Calculated properties

ZrTiZn (No. 107) by DFT (LDA) => density of electronic states g(E) within roughly 0.2 eV on either side of the Fermi level 1.159 states/eV per atom, average v$_F$ 2.808 10⁵ m/s
Mg$_2$ScWS$_3$O$_3$ (No. 1) by WC (remark: doubtful: a missing or small moment may come from starting with too little spin, or none) => density of electronic states g(E) within roughly 0.2 eV on either side of the Fermi level 0.338 states/eV per atom
InGa2AlP4 (C2/m) by DFT (LDA) => density of electronic states g(E) within roughly 0.2 eV on either side of the Fermi level 0.332 states/eV per atom
HfTa$_2$N (No. 129) by vdW-DF-cx => density of electronic states g(E) within roughly 0.2 eV on either side of the Fermi level 0.648 states/eV per atom
In$_2$Al$_3$As$_3$Bi$_2$ (No. 44) by r²SCAN+SOC => density of electronic states g(E) within roughly 0.2 eV on either side of the Fermi level 0.011 states/eV per atom
PbSi$_3$Ge$_4$ (No. 160), -0.75% biaxial strain in the (0001) plane by rev-vdW-DF2 => density of electronic states g(E) within roughly 0.2 eV on either side of the Fermi level 0.147 states/eV per atom, strain energy E$_s$ 1.246 meV/atom, half-trace of the in-plane stress tensor (compression negative) -0.960 GPa
Sc$_2$PBi (No. 194), at 1.5 GPa by r²SCAN+SOC => density of electronic states g(E) within roughly 0.2 eV on either side of the Fermi level 0.471 states/eV per atom
HfTiIr$_4$Zn$_2$ (No. 123) by optB88-vdW => density of electronic states g(E) within roughly 0.2 eV on either side of the Fermi level 0.122 states/eV per atom
Zr$_2$Zn$_3$Ga (No. 25) by DFT-PBEsol => density of electronic states g(E) within roughly 0.2 eV on either side of the Fermi level 0.518 states/eV per atom
MgSrCu$_2$ (No. 194), on the lattice of MgLaCu2 by DFT-PBEsol => density of electronic states g(E) within roughly 0.2 eV on either side of the Fermi level 0.464 states/eV per atom
MgZr$_3$N (No. 47), -3.6% uniaxial strain along [100] by HISS => density of electronic states g(E) within roughly 0.2 eV on either side of the Fermi level 0.371 states/eV per atom, strain energy E$_s$ 19.00 meV/atom, tension-positive uniaxial stress -8.873 GPa
A15 Mo$_3$Sn by DFT-r2SCAN => density of electronic states g(E) within roughly 0.2 eV on either side of the Fermi level 0.554 states/eV per atom
HfSnSe2Te2 (Pm) by rVV10 => density of electronic states g(E) within roughly 0.2 eV on either side of the Fermi level 0.306 states/eV per atom, Hill-averaged shear modulus G$_H$ 11.03 GPa, E$_{Hill}$ 29.09 GPa, Voigt-Reuss-Hill Poisson ratio ν$_{VRH}$ 0.318
B2 RhIn, +1.6% biaxial strain in the (110) plane, other dimensions held by DFT-HSE06 => density of electronic states g(E) within roughly 0.2 eV on either side of the Fermi level 0.440 states/eV per atom, average v$_F$ 5.053 10⁵ m/s, strain energy E$_s$ 9.635 meV/atom, half-trace of the in-plane stress tensor (compression negative) 5.517 GPa
W$_2$Nb$_3$C$_5$ (No. 187) by r²SCAN+rVV10 => density of electronic states g(E) within roughly 0.2 eV on either side of the Fermi level 0.517 states/eV per atom
TiNi$_2$Ge (No. 194), on the lattice of ZrNi2Ge by DFT-r2SCAN => density of electronic states g(E) within roughly 0.2 eV on either side of the Fermi level 0.839 states/eV per atom
ZrPdSi$_2$ (No. 166) by DFT-r2SCAN => density of electronic states g(E) within roughly 0.2 eV on either side of the Fermi level 0.212 states/eV per atom, average v$_F$ 5.657 10⁵ m/s, direction-averaged ω$_p$ 3.611 eV, free-carrier plasma energy in the ab plane 3.404 eV, ħω_p,c 3.995 eV, direction-averaged ρλ 25.07 10⁻¹⁶ Ω m²
CoRuAu$_2$ (No. 119), on the lattice of RuRhAu2 by OFR2 => density of electronic states g(E) within roughly 0.2 eV on either side of the Fermi level 0.905 states/eV per atom, average v$_F$ 2.953 10⁵ m/s, spin polarization P close to the Fermi level -46.10 %, maximum local spin moment 2.025 Bohr magnetons
indium (In) (No. 139), +2% uniaxial strain along [001], other dimensions held by DFT-r2SCAN => density of electronic states g(E) within roughly 0.2 eV on either side of the Fermi level 0.408 states/eV per atom, average v$_F$ 16.15 10⁵ m/s, direction-averaged ω$_p$ 10.50 eV, free-carrier plasma energy in the ab plane 10.36 eV, ħω_p,c 10.76 eV, direction-averaged ρλ 7.539 10⁻¹⁶ Ω m²; vs measured: unstrained In (I4/mmm): plasma energy = 10.9 eV (unrestricted Drude plus two-Lorentz fit)
Ru3Ni2 (Cmmm) by DFT-PBEsol => density of electronic states g(E) within roughly 0.2 eV on either side of the Fermi level 1.296 states/eV per atom, Hill-averaged shear modulus G$_H$ 132.9 GPa, E$_{Hill}$ 346.2 GPa, Voigt-Reuss-Hill Poisson ratio ν$_{VRH}$ 0.303, longitudinal sound velocity v$_l$ (polycrystalline) 6.418 km s⁻¹, speed of sound (shear waves, polycrystal) 3.414 km s⁻¹
ScRu$_2$RhB$_2$ (No. 65) by revTPSS => density of electronic states g(E) within roughly 0.2 eV on either side of the Fermi level 0.557 states/eV per atom
CaNiCuSi2 (I-4m2) by DFT-HSE06 => density of electronic states g(E) within roughly 0.2 eV on either side of the Fermi level 0.366 states/eV per atom, Hill-averaged shear modulus G$_H$ 53.49 GPa, E$_{Hill}$ 137.1 GPa, C11 184.2 GPa, C12 40.37 GPa, C13 80.70 GPa
Ag$_8$In (No. 139) by DFT (LDA) => density of electronic states g(E) within roughly 0.2 eV on either side of the Fermi level 0.276 states/eV per atom
Ba$_2$MgCd$_3$Ge$_4$ (No. 21), +1% biaxial strain in the (001) plane, other dimensions held by vdW-DF-C09 => density of electronic states g(E) within roughly 0.2 eV on either side of the Fermi level 0.347 states/eV per atom